1. trigonal Ba3NiTa2O9 (#164): r2SCAN+rVV10 average volume per atom 13.4 Å3/atom [experiment: volume 13.53 Å³/atom (diffraction)]
2. rocksalt BaO: LAK average volume per atom 22.0 Å3/atom
3. lacunar spinel GaV4Se8 (F-43m): rVV10 average volume per atom 21.1 Å3/atom [experiment: volume 20.02 Å³/atom (diffraction)]
4. monoclinic Li2ZrO3 (C2/c): RPBE average volume per atom 10.8 Å3/atom
5. LBO (LiB3O5) (Pna21): MS2 average volume per atom 8.8 Å3/atom [experiment: volume 8.91 Å³/atom (273 K, diffraction)]
6. Y5Pb3 (P63/mcm): r2SCAN+rVV10 average volume per atom 29.0 Å3/atom
7. Co2TiGa (Fm-3m): optB86b-vdW average volume per atom 12.1 Å3/atom [experiment: volume 12.47 Å³/atom (diffraction)]
8. CsCl-type TmCd (Pm-3m): BLYP average volume per atom 26.3 Å3/atom [experiment: volume 24.21 Å³/atom (diffraction)]